* CuInSnS4 (I-4): PET-OMAD-S+D3(BJ) (machine-learned potential) (remark: without LO-TO splitting) highest Γ-point phonon frequency 341 cm⁻¹ [measured: CuInSnS4 (alloy, Fd-3m): highest zone-centre phonon 353 cm⁻¹ (Raman)]
* CNTiV (P2/m): PBEsol incompressibility 311 GPa
* Cd3MgO6Zn2 (P3m1): r2SCAN+rVV10 CBM effective mass 0.15 m_e
* ScSiZn2 (P4/mmm): PBEsol V/N 15 Å³/atom
* SbYZn6 (P4/mmm): HSE06 E_form 0.0 eV atom⁻¹
* GaNTi2 (R-3m), at 20 GPa: PBEsol lowest zone-centre optic mode frequency (negative when imaginary) 159.7 cm⁻¹
* ordered Sn0.8Ge0.2Te (I4), +1.12% shear strain between [100] and [001]: PBEsol lowest zone-centre optic mode frequency (negative when imaginary) 30.45 cm⁻¹
* Se4Sn2Te2V (C2/m), on the lattice of VPt2Se4Te2: rVV10 (remark: without LO-TO splitting) highest Γ-point phonon frequency 240 cm⁻¹
* ordered Mg0.4Cd0.6Se0.6Te0.4 (R3m): r2SCAN+SOC calculated band gap 0.6 eV
* 4H-germanium, -1.6% uniaxial strain along [11-20]: PBEsol lowest zone-centre optic mode frequency (negative when imaginary) 46.10 cm⁻¹
* epsilon-indium monoselenide, +1.5% uniaxial strain along [11-20], other dimensions held: r2SCAN+rVV10 E(ε) − E(0) 1.426 meV/atom, uniaxial tensile stress (negative in compression) 1.018 GPa
* Nb3Ta2W (R-3m): WC density of states within about 0.2 eV of the Fermi energy 0.441 states/eV per atom
* AgCuGeS3SeSr (P1), at 8 GPa: PBEsol lowest zone-centre optic mode frequency (negative when imaginary) 43.96 cm⁻¹
* ordered In0.5Al0.25Ga0.25As0.5Sb0.5 (Pm): PBEsol lowest zone-centre optic mode frequency (negative when imaginary) 40.64 cm⁻¹
* AlIn2Sb3 (Cmc21): r2SCAN V/N 33 Å³/atom
* ordered ZnGe0.5Si0.5As2 (I-4): r2SCAN E_form -0.3 eV atom⁻¹